crystal, symmetry, theory, result, experimental value
LuFe2O4, R-3m, vdW-DF-cx, average volume per atom 12 Å^3/atom, volume = 12.34 Å³/atom (diffraction)
NaNO2, Imm2, "PBE, Reuss's bound, as under hydrostatic pressure", bulk elastic modulus 22 GPa, "bulk modulus = 21.9 GPa (single crystal, diamond-anvil single-crystal XRD)"